{"formula": "ordered ZnS0.5Te0.5", "sg": "R3m", "xc": "PBEsol", "elastic stiffness constant C33 [GPa]": 116.1, "elastic stiffness constant C44 [GPa]": 23.36, "Poisson's ratio (Hill)": 0.304, "isotropic aggregate VP [km/s]": 4.351, "transverse sound velocity vt of the polycrystalline aggregate [km/s]": 2.310, "ΘD (elastic) [K]": 268.6}
{"formula": "PbZnS2", "sg": "P-4m2", "xc": "PBE", "lowest optical phonon frequency at Γ (imaginary shown as negative) [cm-1]": 50.74}
{"formula": "Nb3CN2", "sg": "I4/mmm", "xc": "PBEsol", "remark": "without LO-TO splitting", "highest Γ-point phonon frequency [cm-1]": 648}
{"formula": "Al2NP", "sg": "R3m", "xc": "PBEsol", "formation energy [eV atom⁻¹]": -0.70}
{"formula": "Nb2SiAs", "sg": "P63/mmc", "xc": "PBE", "formation energy [eV atom⁻¹]": -0.47}
{"formula": "γ-CuTi-type TiAg", "case": "+1.5% biaxial strain in the (001) plane", "xc": "revPBE", "DOS within ~0.2 eV of EF [states/eV per atom]": 0.454, "average in-plane stress (tensile positive) [GPa]": 1.875}
{"formula": "CaPb", "sg": "P4/mmm", "xc": "PBE", "cell volume per atom [Å³ per atom]": 30.3}
{"formula": "BaAlSiH", "sg": "P3m1", "case": "-0.8% uniaxial strain along [0001]", "xc": "PBEsol", "transverse sound velocity vt of the polycrystalline aggregate [km/s]": 3.251, "ΘD (elastic) [K]": 391.8}
{"formula": "ordered AlP0.75As0.25", "sg": "P-4m2", "xc": "PBE", "lowest optical phonon frequency at Γ (imaginary shown as negative) [cm-1]": 95.76}
{"formula": "rock-salt MgS", "sg": "Fm-3m", "case": "+1.5% uniaxial strain along [110]", "xc": "PBEsol", "isotropic aggregate VP [km/s]": 7.422, "transverse sound velocity vt of the polycrystalline aggregate [km/s]": 4.481, "ΘD (elastic) [K]": 567.8}
{"formula": "rutile tin(IV) oxide", "sg": "P42/mnm", "case": "-2% biaxial strain in the (001) plane", "xc": "PBE", "cell volume per atom [Å³ per atom]": 12.3, "measured": "unstrained SnO2 (P42/mnm): volume 11.91 Å³/atom (diffraction)"}
{"formula": "TlYSe2", "sg": "I4/mcm", "xc": "LDA", "CBM effective mass [mₑ]": 0.36}
{"formula": "TaSiC2", "sg": "P-6m2", "xc": "PBEsol", "remark": "doubtful", "Fermi-surface average of vF [10⁵ m/s]": 5.355}
{"formula": "WTiN", "sg": "R3m", "xc": "PBEsol", "mean ρ0 × λ over crystal directions [10⁻¹⁶ Ω m²]": 10.19, "ρλ perpendicular to the c-axis [10⁻¹⁶ Ω m²]": 10.45, "(ρλ)_c [10⁻¹⁶ Ω m²]": 9.709, "Poisson's ratio (Hill)": 0.354, "isotropic aggregate VP [km/s]": 5.855, "transverse sound velocity vt of the polycrystalline aggregate [km/s]": 2.786}
{"formula": "zinc-blende ZnO", "xc": "GW (G0W0@PBE)", "computed bandgap energy [eV]": 1.80, "measured": "band gap 3.27 eV (zinc blende)"}
{"formula": "TiMoSi", "sg": "P3m1", "xc": "PBE", "cell volume per atom [Å³ per atom]": 16.1}
{"formula": "TiV2CN2", "sg": "P-6m2", "xc": "r2SCAN", "magnetization M [μB/atom]": 0.31}
{"formula": "TaPt2Ga", "sg": "Fm-3m", "xc": "PBEsol", "DOS within ~0.2 eV of EF [states/eV per atom]": 0.634, "Fermi-surface average of vF [10⁵ m/s]": 5.191}
{"formula": "B3N2P", "sg": "I-4m2", "xc": "PET-MAD-S 1.6 (machine-learned potential)", "lowest optical phonon frequency at Γ (imaginary shown as negative) [cm-1]": 373.9}
{"formula": "α-zirconium", "sg": "P63/mmc", "case": "at 6 GPa", "xc": "PBEsol", "lowest optical phonon frequency at Γ (imaginary shown as negative) [cm-1]": 56.01, "basal-plane resistivity due to electron-phonon scattering at 300 K [μΩ-cm]": 51.80, "c-axis ρe-ph at 300 K [μΩ-cm]": 39.92, "electron mean free path λ (300 K) [nm]": 2.917, "measured": "Zr (P63/mmc) at ambient pressure: resistivity 41 μΩ cm (293 K, soft); Zr (hcp, P63/mmc) at ambient pressure: resistivity 40 μΩ cm (293 K)"}
{"formula": "CaZn2As2", "sg": "P-3m1", "case": "on the lattice of CaZn2P2", "xc": "PBEsol", "mean nearest-neighbour (NN) spacing [Å]": 2.518, "As-site bond length averaged over the 4 nearest neighbours [Å]": 2.459}
{"formula": "Ru4Al3Si", "sg": "Im-3m", "xc": "PBEsol", "isotropic aggregate VP [km/s]": 6.984, "transverse sound velocity vt of the polycrystalline aggregate [km/s]": 3.871, "ΘD (elastic) [K]": 547.8}
{"formula": "Pd3Cu3Sn2", "sg": "P-6m2", "case": "on the lattice of Ni3Cu3Sn2", "xc": "PBEsol", "mean nearest-neighbour (NN) spacing [Å]": 2.603, "Pd-site bond length averaged over the 12 nearest neighbours [Å]": 2.638}
{"formula": "hcp elemental cadmium", "xc": "PBEsol", "remark": "without LO-TO splitting", "highest Γ-point phonon frequency [cm-1]": 104}
{"formula": "AlB2-type titanium diboride", "sg": "P6/mmm", "case": "-1.5% biaxial strain in the (0001) plane", "xc": "r2SCAN", "DOS within ~0.2 eV of EF [states/eV per atom]": 0.121, "Drude ħω_p (rms average over x, y and z) [eV]": 3.940, "intraband plasma energy for polarisation parallel to the basal plane [eV]": 4.033, "c-axis Drude plasma frequency [eV]": 3.749, "mean ρ0 × λ over crystal directions [10⁻¹⁶ Ω m²]": 21.74, "ρλ perpendicular to the c-axis [10⁻¹⁶ Ω m²]": 20.10}
{"formula": "K4HI3", "sg": "Pm-3m", "xc": "PBEsol", "isotropic shear modulus μ (Hill approximation) [GPa]": 6.49, "polycrystalline Young's modulus (Hill) [GPa]": 16.54, "Γ-point frequency of the computational cell's topmost phonon branch [cm-1]": 212.6, "Poisson's ratio (Hill)": 0.275, "isotropic aggregate VP [km/s]": 2.754, "transverse sound velocity vt of the polycrystalline aggregate [km/s]": 1.533}
{"formula": "rock-salt strontium monosulfide", "sg": "Fm-3m", "case": "-0.5% uniaxial strain along [001]", "xc": "PBEsol", "directionally averaged hole effective mass (harmonic mean) [mₑ]": 0.500, "isotropic shear modulus μ (Hill approximation) [GPa]": 34.89, "polycrystalline Young's modulus (Hill) [GPa]": 86.17, "strain energy per atom [meV/atom]": 0.262, "uniaxial stress (tension positive) [GPa]": -0.606}
{"formula": "AlBP2", "sg": "R3m", "case": "-0.5% biaxial strain in the (11-20) plane", "xc": "PBE", "cell volume per atom [Å³ per atom]": 16.3}
{"formula": "BaMg2P2", "sg": "P-3m1", "xc": "PBEsol", "formation energy [eV atom⁻¹]": -0.95}
{"formula": "AgAl3", "sg": "Pm-3m", "xc": "LDA", "cell volume per atom [Å³ per atom]": 16.0}
{"formula": "IrCuAl2", "sg": "P4/mmm", "xc": "r2SCAN", "formation energy [eV atom⁻¹]": -0.64}
{"formula": "ordered LiI0.5Br0.5", "sg": "P4/mmm", "xc": "PBEsol", "cell volume per atom [Å³ per atom]": 23.0}